Zn3Se2Te [Cc]
functional: HSE06
computed minimum direct band gap: 2.127 eV
reciprocal of the direction-averaged inverse hole effective mass: 0.323 mₑ

LiAgSO4(100) [I-4], 7.6 Å film
functional: HSE06
computed minimum direct band gap: 4.703 eV

MgCd2O3 [Cc]
functional: PBEsol
computed minimum direct band gap: 0.562 eV

Te (tellurium) [Pm-3m], (111) surface plane, 10.9 Å film
functional: HSE06
remark: doubtful: the gap is so narrow that the bands may be crossed or inverted
computed minimum direct band gap: 0.814 eV
experiment: bulk Te (P3121): band gap 0.33 eV (0 K)

antifluorite dimagnesium silicide(111), 14.6 Å film
functional: PBEsol
computed minimum direct band gap: 1.161 eV
experiment: bulk Mg2Si (fluorite, Fm-3m): smallest direct gap 2.1 eV (Γ15 to Γ1 transition, from optical spectra)

Cs2OsO2Cl4(100) [I4/mmm], 14.4 Å film
functional: HSE06
computed minimum direct band gap: 3.192 eV

NaAlPo2 [I4/mcm], (101) surface, 8.0 Å film
functional: r²SCAN
computed minimum direct band gap: 1.841 eV

KO (dipotassium peroxide) [Cmce], (110) surface plane, 9.6 Å film
functional: SCAN+rVV10
computed minimum direct band gap: 1.733 eV

ordered Cd0.5Hg0.5Te(110) [I-42d], 6.9 Å film
functional: PBEsol
computed minimum direct band gap: 1.105 eV

GaAl3N3As(11-20) [P3m1], 6.5 Å film
functional: HSE03+SOC
computed minimum direct band gap: 1.401 eV

TlCdInBr6 (thallium cadmium indium bromide) [P312], (11-20) surface plane, 10.5 Å film
functional: HISS
computed minimum direct band gap: 4.390 eV

RbAgGaF6 (rubidium silver gallium fluoride) [C2], (100) surface plane, 11.5 Å film
functional: PBEsol
remark: doubtful: the gap is so narrow that the bands may be crossed or inverted
computed minimum direct band gap: 0.064 eV

ordered In0.2Ga0.8As [Cm]
functional: r2SCAN+D3(BJ)
computed minimum direct band gap: 0.616 eV
experiment: In0.2Ga0.8As (alloy, F-43m): band gap 1.13 eV (film, 300 K, direct, epitaxial single crystal on (100) GaAs, n = 1e17 to 1e18 cm-3, electroreflectance)

CsK2At3(10-10) [P-3m1], 9.0 Å film
functional: r2SCAN+rVV10
computed minimum direct band gap: 2.758 eV

AgCl [R3m], (11-20) surface, 8.4 Å film
functional: HSE12
computed minimum direct band gap: 3.431 eV
experiment: bulk AgCl (phase not stated): smallest direct gap 5.46 eV (4.2 K, exciton peak plus binding energy, optical absorption)

BaAgF5 [P-1], (010) surface, 13.5 Å film
functional: r²SCAN
computed minimum direct band gap: 1.696 eV

C2N2H5Cl [Cmc21], sheet, 3 layers
functional: rSCAN
computed minimum direct band gap: 3.922 eV

KPdH (potassium palladium hydride) [Cmcm], (100) surface plane, 10.9 Å film
functional: HSE06
computed minimum direct band gap: 1.673 eV

ordered Mg2Si0.25Sn0.75(111) [Pm-3m], 7.7 Å film
functional: HISS
computed minimum direct band gap: 1.029 eV

ZnWO4 (zinc tungsten oxide), slab model of the (001) surface, about 8 Å thick ({101} on the underlying tetragonal axes), with Se for the outermost O
functional: HSE06
computed minimum direct band gap: 1.094 eV

Rb2NaAs (rubidium sodium arsenide) [P63/mmc], (10-10) surface plane, 9.3 Å film
functional: HSE06
computed minimum direct band gap: 0.330 eV

HfSSe [Cm], freestanding sheet, 1 layer
functional: HSE06+D3
computed minimum direct band gap: 1.641 eV

orthorhombic-I zirconium(IV) oxide(010), 10.0 Å film
functional: PBEsol
computed minimum direct band gap: 3.700 eV
experiment: bulk ZrO2 (monoclinic, P21/c): smallest direct gap 5.3 eV (electron energy loss spectroscopy)

RbLi2F3 (rubidium lithium fluoride) [Immm], (100) surface plane, 3.8 Å film
functional: HISS
computed minimum direct band gap: 8.434 eV

ordered AlAs0.25Sb0.75(11-20) [P3m1], 8.5 Å film
functional: HSEsol
computed minimum direct band gap: 1.888 eV

YBiO2I2 [P4mm], freestanding sheet, 3 layers
functional: LDA
computed minimum direct band gap: 1.843 eV

ordered Ge0.5Si0.5O2(001) [P-421m], 16.7 Å film
functional: HSE06@PBE
computed minimum direct band gap: 2.917 eV

Rb2NaIrCl6 (rubidium sodium iridium chloride) [P-3m1], (11-20) surface plane, 14.0 Å film
functional: HSEsol
computed minimum direct band gap: 3.378 eV

ordered PbS0.2Te0.8 [C2/m]
functional: HSE06
computed minimum direct band gap: 1.078 eV

In3Ga2As3Sb2(100) [Imm2], 6.5 Å film
functional: HISS
computed minimum direct band gap: 1.034 eV

BaAuO2 (barium gold oxide) [C2/m]
functional: r2SCAN+D3(BJ)-ATM
computed minimum direct band gap: 1.796 eV

Cs2Se (dicesium selenide), slab model of the (010) surface, about 10 Å thick, with Rb for the outermost Cs
functional: HSEsol
computed minimum direct band gap: 2.630 eV